Calculated properties

| Compound | Space group | System | Functional | Remark | Result | lab value |
|---|---|---|---|---|---|---|
| MnFe4Pd2Ni | #123 | +2.4% strain applied along the [100] axis | MGGAC | - | magnetic moment 2.17 μB/atom | - |
| Hg3ZnS2Te2 | P3m1 | +1.2% biaxial strain in the (0001) plane | LDA | - | volume 27.6 Å³/atom | - |
| antiperovskite Sr3GeO | #62 | pressure: 4 GPa | r2SCAN | - | longest distance from Ge to its first shell of neighbours 3.500 Å; change in volume -6.737 % | - |
| Ba3SrZn3H14 | #157 | - | SevenNet-l3i5 (machine-learned potential) | - | volume 13.6 Å³/atom | - |
| Ta2HfSiC4 | #156 | - | HSE06 | - | computed band gap 0.00 eV | - |
| Pt5Ag | P4/mmm | +1.6% biaxial strain in the (100) plane | HSE06 | - | density of states within about 0.2 eV of the Fermi level 0.903 states/eV per atom; energy relative to the unstrained cell 7.520 meV/atom; mean in-plane stress, positive in tension 4.599 GPa | - |
| NbPt2Se3Te3 | #8 | - | r²SCAN+rVV10 | - | computed band gap 0.00 eV | - |
| BaCaSeTe | Cm | - | HSE06 | - | formation energy -2.04 eV/atom | - |
| NaHg2GaSe3S | Cm | - | r2SCAN | - | electron effective mass 0.10 m_e | - |
| HfTiRu3 | #99 | - | PBEsol+DMFT | - | largest lasting moment of a d shell in the paramagnet 0.185 μB; largest instantaneous moment of a d shell 1.597 μB; mass enhancement of the quasiparticles 1.185 | - |
| YAlCu2O2Se2 | #99 | cell parameters taken from YScCu2O2Se2 | WC | - | computed band gap 0.00 eV | - |
| Nb2Ir5Mn | #38 | - | vdW-DF-cx | - | magnetic moment 0.29 μB/atom | - |
| V5ReRu4 | #123 | - | PBEsol | - | lowest optical phonon at the zone centre (negative if imaginary) 65.41 cm⁻¹ | - |
| Hf3TiO8 | #65 | - | HSE06 | doubtful | hole mass (harmonic mean over directions) 0.674 m_e | - |
| Ga2Bi2S5 | #164 | cell parameters taken from Ga2Bi2Se5 | TM | doubtful | density of states within about 0.2 eV of the Fermi level 0.178 states/eV per atom | - |
| In4GaB2N7 | #44 | - | PBEsol | - | volume 11.6 Å³/atom | - |
| MnNi2Al | #123 | - | vdW-DF2 | - | density of states within about 0.2 eV of the Fermi level 0.484 states/eV per atom; mean Fermi velocity 3.883 10⁵ m/s; spin polarisation near the Fermi level -37.14 %; largest spin moment on one atom 3.204 μB | - |
| CaMnF6 | #12 | - | r2SCAN | doubtful | electron effective mass 2.86 m_e | - |
| Ni2In | #62 | +1.5% strain applied along the [001] axis | PBEsol | - | volume 13.4 Å³/atom | unstrained Ni2In (P63/mmc): volume 12.97 Å³/atom (diffraction) |
| Nb2WMoCo8 | #156 | - | PBEsol | - | bulk modulus 281 GPa | - |
| C6H5BrN2 | #2 | pressure: 1 GPa | HISS+SOC | doubtful | hole mass (harmonic mean over directions) 4.504 m_e | - |
| Ti2PtAl3 | #194 | +3% biaxial (0001) strain at constant perpendicular cell length | MS-B86bl | doubtful | magnetic moment 0.46 μB/atom | - |
| Y2FePt3Si4 | #115 | - | LDA | - | density of states within about 0.2 eV of the Fermi level 0.438 states/eV per atom | - |
| C6H12P2O8 | #2 | - | rVV10 | - | shear modulus (Hill average) 6.96 GPa; Young's modulus (Hill average) 17.97 GPa; Poisson's ratio (Hill average) 0.292 | - |
| CaMg2Hf9P3 | P-3m1 | - | PBEsol | - | formation energy -0.20 eV/atom | - |
| Zr3GeP | #63 | - | PBEsol | - | density of states within about 0.4 eV of the Fermi level 0.587 states/eV per atom | - |
| Xe | Im-3m | at 1.5 GPa | GW (G0W0@HSE06) | - | onset of strong absorption (10 per μm) 10.04 eV; reflectance at 589 nm 4.861 %; refractive index at 589 nm 1.566; extinction coefficient at 589 nm 0.000; refractive index at 193 nm 1.694; extinction coefficient at 193 nm 0.000 | Xe (solid, Fm-3m) at ambient pressure: refractive index 1.485 (at 589 nm, 80 K) |
| HfO2 | P42/nmc | +0.8% uniaxial strain along [110] | r2SCAN | - | volume 11.0 Å³/atom | unstrained HfO2 (P21/c): volume 11.53 Å³/atom (diffraction) |
| IrBiO4 | C2/c | - | MACE-MPA-0 (machine-learned potential) | - | shear modulus (Hill average) 49.26 GPa; Young's modulus (Hill average) 120.6 GPa; Poisson's ratio (Hill average) 0.224; longitudinal speed of sound in a polycrystal 3.729 km/s; transverse speed of sound in a polycrystal 2.224 km/s; elastic Debye temperature 312.3 K | - |
| Hf2NbSb | #123 | - | PBEsol | without LO-TO splitting | highest zone-center phonon 205 cm-1 | - |
| C2H3InClN | #11 | pressure: 0.5 GPa | rVV10 | - | volume 15.0 Å³/atom | - |
| BaAg2As2 | #139 | pressure: 2 GPa | PBEsol | - | computed band gap 0.00 eV | - |